DFT results

crystal; space group; functional; remark; formation energy [eV per atom]; measured
ScHg3C; Pm-3m; DFT-PBE; -; 0.88; -
CoAu2CuSn4; P2/m; SevenNet-l3i5 (machine-learned potential); -; -0.12; -
CaAu2ZrSn2; #160; DFT-PBE; -; -0.64; -
B27-titanium monoboride; -; DFT-PBEsol; -; -0.88; formation enthalpy = -160.2 kJ/mol (orthorhombic, 298 K)
CSi2O6; #5; DFT (LDA); doubtful: it includes the strain energy of another functional's geometry; -2.50; -
Mg2TeS; #8; PET-OMat-S (machine-learned potential); -; -1.13; -
zinc telluride (ZnTe); #181; DFT-PBE; -; -0.31; ZnTe (cubic, F-43m): formation enthalpy = -120 kJ/mol
titanium monosilicide (TiSi); #194; DFT-PBE; doubtful: it includes the strain energy of another functional's geometry; -0.07; TiSi (orthorhombic, Pnma): formation enthalpy = -39.2 kcal/mol
TiV2RuO6; #146; DFT-PBEsol; -; -2.18; -
Pb4S2SeTe; #6; PET-OMat-S (machine-learned potential); doubtful: it includes the strain energy of another functional's geometry; -0.48; -
RbKCoO2; #19; PBE+U; -; -1.39; -
Fe2PtNi2; R-3m; DFT-PBEsol; -; 0.02; -
ScInO3; #148; DFT-r2SCAN; -; -2.85; -
Sr2HfGeO6; #225; DFT-r2SCAN; -; -3.08; -
Rb2Pb2H5Br; #123; PBE+D3; -; -0.19; -
HfSeTe; #156; DFT (LDA); -; -1.09; -
W2MoO9; #65; revTPSS; doubtful: it includes the strain energy of another functional's geometry; -1.87; -
delta-niobium nitride; -; DFT-PBE; -; -0.99; NbN (phase not stated): formation enthalpy = -236.4 kJ/mol (298.15 K)
CaLa2SnO6; #148; RPBE; doubtful: it includes the strain energy of another functional's geometry; -2.64; -
dititanium nitride (Ti2N); #164; DFT (LDA); -; -1.58; Ti2N (P42/mnm): formation enthalpy = -397.4 kJ/mol, or -1.373 eV/atom (handbook value quoted as experimental)
YIrC2; #38; RPBE; doubtful: it includes the strain energy of another functional's geometry; -0.36; -
LuScO2I2; #99; optB88-vdW; -; -3.03; -
Mg2SnSiAs4; #82; SCAN; doubtful: it includes the strain energy of another functional's geometry; -0.38; -
MnCoNi6; #12; DFT-PBEsol; doubtful: it includes the strain energy of another functional's geometry; -0.01; -
ScAl3N4; #221; PET-OMAD-S (machine-learned potential); -; -1.42; -
MnCoSn; #194; DFT-PBEsol; -; 0.01; -
Ru3Pd2Ge2Si3; Cmmm; WC; doubtful: it includes the strain energy of another functional's geometry; -0.36; -
ZnCdPb4O6; #8; DFT-PBE; -; -1.04; -
SrGe2; P-3m1; WC; -; -0.62; -
Li4NbO4; #87; revTPSS; doubtful: it includes the strain energy of another functional's geometry; -2.06; -
Hf2PbSiO8; #119; revPBE; doubtful: it includes the strain energy of another functional's geometry; -2.35; -
Sr2MgIrO6; #225; DFT-PBE; -; -2.07; -